{"compound": "GeBi2Te4", "space_group": "R3m", "system": "+3% biaxial strain in the (0001) plane", "method": "GFN1-xTB (tight binding)", "mean atomic volume [Å3/atom]": 28.9, "measured": "unstrained GeBi2Te4 (R-3m): volume = 29.61 Å³/atom (diffraction)"}